With hybrid DFT (HSE06), we obtain for Na2LiSc3Se6 [C2/m] a theoretical direct gap E$_g$^dir of 2.85 eV, a theoretical band gap in the presence of spin-orbit coupling of 2.00 eV and a theoretical min. direct gap (incl. SOC) of 2.81 eV.

Calculations on Ba1 Ca1 F6 V1 [No. 163] with hybrid DFT (HSE06) yield a theoretical direct gap E$_g$^dir of 3.26 eV.

With hybrid DFT (HSE06), we obtain for Be$_2$(BO$_3$)(OH)·H$_2$O [No. 1] a theoretical direct gap E$_g$^dir of 7.71 eV and a theoretical band gap in the presence of spin-orbit coupling of 7.48 eV.

With DFT (r2SCAN), we obtain for Au1 Ga1 Hf1 [No. 216] a theoretical direct gap E$_g$^dir of 1.16 eV and a theoretical band gap in the presence of spin-orbit coupling of 0.60 eV.

With hybrid DFT (HSE06), we obtain for Au2 Cl3 [No. 43] a theoretical direct gap E$_g$^dir of 1.17 eV.

Calculations on Fe3 Mn1 O24 P6 Sb2 [No. 1] with hybrid DFT (HSE06) yield a theoretical direct gap E$_g$^dir of 3.46 eV and a theoretical band gap in the presence of spin-orbit coupling of 3.42 eV.

Calculations on CdZnS2 [Pmn21] with DFT (r2SCAN) yield a theoretical direct gap E$_g$^dir of 1.98 eV.

Calculations on C$_6$H$_6$CuN$_5$ [No. 59] with hybrid DFT (HSE06) yield a theoretical direct gap E$_g$^dir of 4.81 eV and a theoretical band gap in the presence of spin-orbit coupling of 4.80 eV.

In experiments on MnSe (F-43m), the band gap is 3.4 eV (film). Calculations on MnSe [Amm2] with hybrid DFT (HSE06) yield a theoretical direct gap E$_g$^dir of 2.28 eV.

Calculations on rhombohedral La$_2$CoMnO$_6$ with hybrid DFT (HSE06) yield a theoretical direct gap E$_g$^dir of 3.01 eV.

With hybrid DFT (HSE06), we obtain for Br3 Fr2 O2 Rb5 [No. 139] a theoretical direct gap E$_g$^dir of 1.76 eV, a theoretical band gap in the presence of spin-orbit coupling of 1.75 eV and a theoretical min. direct gap (incl. SOC) of 1.75 eV.

With hybrid DFT (HSE06), we obtain for PbMgNiO4 [Imma] a theoretical direct gap E$_g$^dir of 1.95 eV and a theoretical band gap in the presence of spin-orbit coupling of 1.97 eV.

Calculations on I1 Mn1 Ni1 O6 [No. 15] with hybrid DFT (HSE06) yield a theoretical direct gap E$_g$^dir of 1.33 eV and a theoretical band gap in the presence of spin-orbit coupling of 1.24 eV.

Calculations on Cr1 Hf1 S6 Sc2 [No. 146] with hybrid DFT (HSE06) yield a theoretical direct gap E$_g$^dir of 1.56 eV and a theoretical band gap in the presence of spin-orbit coupling of 1.51 eV.

With r2SCAN+rVV10, we obtain for C15H12Br2O [Cc] a theoretical direct gap E$_g$^dir of 3.09 eV.

With hybrid DFT (HSE06), we obtain for Co3 O14 P4 Pb1 [No. 14] a theoretical direct gap E$_g$^dir of 4.80 eV and a theoretical band gap in the presence of spin-orbit coupling of 4.78 eV.

With r2SCAN+rVV10, we obtain for Ag2 Cs1 Hf1 Rb1 Se4 [No. 3] a theoretical direct gap E$_g$^dir of 2.55 eV and a theoretical band gap in the presence of spin-orbit coupling of 2.18 eV.

Calculations on Ge2 La1 O7 Sc1 [No. 5] with GW (G₀W₀@r2SCAN) yield a theoretical direct gap E$_g$^dir of 6.52 eV, a QP renormalization factor Z$_{VBM}$ of 0.77, a renormalisation factor Z at the conduction-band minimum of 0.84, a theoretical band gap in the presence of spin-orbit coupling of 6.52 eV and a theoretical min. direct gap (incl. SOC) of 6.52 eV.

Calculations on La2 N7 P3 [No. 15] with hybrid DFT (HSE06) yield a theoretical direct gap E$_g$^dir of 4.20 eV and a theoretical band gap in the presence of spin-orbit coupling of 3.96 eV.

With hybrid DFT (HSE06), we obtain for Mo1 O6 Pb1 Se1 [No. 2] a theoretical direct gap E$_g$^dir of 3.31 eV, a theoretical band gap in the presence of spin-orbit coupling of 3.09 eV and a theoretical min. direct gap (incl. SOC) of 3.27 eV.

With hybrid DFT (HSE06), we obtain for Bi1 In1 O6 Pb1 [No. 102] a theoretical direct gap E$_g$^dir of 0.59 eV, a theoretical band gap in the presence of spin-orbit coupling of 0.64 eV and a theoretical min. direct gap (incl. SOC) of 0.64 eV.

Calculations on Cl4 Ga1 Y1 [No. 15] with r2SCAN+rVV10 yield a theoretical direct gap E$_g$^dir of 3.94 eV.

With r2SCAN+rVV10, we obtain for Ag2 Ce1 Te4 Tl2 [No. 12] a theoretical direct gap E$_g$^dir of 0.29 eV and a theoretical band gap in the presence of spin-orbit coupling of 0.14 eV.

Calculations on Br1 In1 Se1 [No. 12] with hybrid DFT (HSE06) yield a theoretical direct gap E$_g$^dir of 2.26 eV and a theoretical band gap in the presence of spin-orbit coupling of 2.24 eV.

Calculations on Cs1 Li1 Nd2 Se4 [No. 63] with hybrid DFT (HSE06) (remark: 4f levels left out) yield a theoretical direct gap E$_g$^dir of 2.30 eV.

With hybrid DFT (HSE06), we obtain for B2 Ca3 O6 [No. 2] a theoretical direct gap E$_g$^dir of 5.84 eV and a theoretical band gap in the presence of spin-orbit coupling of 5.84 eV.

With hybrid DFT (HSE06), we obtain for Ce1 F6 Tl2 [No. 71] a theoretical direct gap E$_g$^dir of 2.65 eV, a theoretical band gap in the presence of spin-orbit coupling of 2.55 eV and a theoretical min. direct gap (incl. SOC) of 2.55 eV.

With r2SCAN+rVV10, we obtain for Cs3 I7 Th1 [No. 8] a theoretical direct gap E$_g$^dir of 2.75 eV and a theoretical band gap in the presence of spin-orbit coupling of 2.55 eV.

With hybrid DFT (HSE06), we obtain for C$_5$H$_6$N$_2$O$_4$ [No. 2] a theoretical direct gap E$_g$^dir of 4.93 eV and a theoretical band gap in the presence of spin-orbit coupling of 4.89 eV.

Calculations on Co1 Li1 S2 [No. 164] with hybrid DFT (HSE06) yield a theoretical direct gap E$_g$^dir of 2.52 eV and a theoretical band gap in the presence of spin-orbit coupling of 1.79 eV.

Experimentally, Tl2Ge2Se5 (monoclinic) has a band gap of 2.0 eV. Calculations on Tl2Ge2Se5 [C2/c] with hybrid DFT (HSE06) yield a theoretical direct gap E$_g$^dir of 2.25 eV, a theoretical band gap in the presence of spin-orbit coupling of 2.04 eV and a theoretical min. direct gap (incl. SOC) of 2.16 eV.

Calculations on As3 La1 Mg3 [No. 194] with GW (G₀W₀@r2SCAN) yield a theoretical direct gap E$_g$^dir of 2.12 eV, a QP renormalization factor Z$_{VBM}$ of 0.76, a renormalisation factor Z at the conduction-band minimum of 0.78, a theoretical band gap in the presence of spin-orbit coupling of 1.37 eV and a theoretical min. direct gap (incl. SOC) of 2.09 eV.